DFT results

| crystal | space group | case | theory | remark | net moment [μB/atom] | lab value |
|---|---|---|---|---|---|---|
| Co4Zn | I4/m | at 16 GPa | LDA (VWN) | - | 1.1 | - |
| B2 MnPd | Pm-3m | (110) plane strained biaxially by -1% | r²SCAN+rVV10 | not the ground state | 2.3 | - |
| CoW | Pm-3m | - | PBEsol | not the ground state | 0.8 | - |
| CoCu3 | Pmmm | - | HSE06 | - | 0.5 | - |
| Al3CoNiTi | I4/mmm | - | LDA | - | 0.0 | - |
| BaEu4La | P4/mmm | - | HSEsol | - | 5.1 | - |
| Ba2MnO6Te | Fm-3m | (001) plane strained biaxially by +0.75% | PBE0 | not the ground state | 0.5 | - |
| half-Heusler BiErPd | - | - | PBEsol+SOC | - | 0.8 | - |
| Mg2YRu2 | I4/mmm | - | r2SCAN | - | 0.4 | - |
| Ba2Co2Zn | R-3m | - | r2SCAN | - | 0.7 | - |
| Fe2Ge2Y | I4/mmm | - | PBEsol | - | 0.3 | - |
| CrF6Sb | R-3 | shear strain of +3% between the [1-100] and [0001] directions | HSE06 | - | 0.4 | - |
| Co2FeSi | Fm-3m | (001) plane strained biaxially by +0.75% | PBEsol | - | 1.3 | Co2FeSi (Fm-3m): net moment = 1.49 μB/atom (at 5 K, by SQUID magnetometry, on a polycrystal) |
| CoCu2IrNi4 | I4/mmm | - | HSE06 | - | 0.8 | - |
| CuNi2 | P-3m1 | - | PBEsol+SOC | - | 0.3 | - |
| ZrSc2Fe3Pt6 | C2/m | - | HSE06 | - | 0.7 | - |
| Ni2VZn | P4/mmm | fixed VRu2Zn cell | HSE03 | - | 0.8 | - |
| Co2PdPt | P4/mmm | - | PBEsol+SOC | - | 1.1 | - |
| AgCCo3 | Pm-3m | - | TASK | - | 0.9 | - |
| Mn3HgS3Te | Pmm2 | on the lattice of Mg3HgS3Te | HLE17 | - | 1.9 | - |
| CaF6VZn | P312 | fixed SrVZnF6 cell | PBEsol | - | 0.3 | - |
| FeNSr | P4/nmm | - | r2SCAN | - | 1.0 | - |
| Co3Ni2Pt | P3m1 | - | HSEsol | - | 1.3 | - |
| Ag2CdVTe4 | I-42m | - | PBEsol+SOC | - | 0.1 | - |
| Sb4V | C2/c | - | PBEsol+SOC | - | 0.1 | - |
| B2FeInO6 | R-3 | +2% [11-20] uniaxial strain | TASK | not the ground state | 0.5 | - |
| Ag2CoInPd | P3m1 | - | AM05 | - | 0.4 | - |
| stannite Cu2MnSe4Sn | - | (001) plane strained biaxially by +2% | HSE06 | - | 0.6 | - |
| MnZnGe | P4/nmm | - | r2SCAN | not the ground state | 1.1 | - |
| NiCu | Pmmn | - | LDA | - | 0.1 | - |
| Al2FeMn | Fm-3m | - | WC | - | 0.7 | Al2FeMn (alloy, Pm-3m): saturation moment per atom = 0.44 μB (2 K, SQUID) |
| VNi2 | Cmcm | - | PBEsol+SOC | - | 0.2 | - |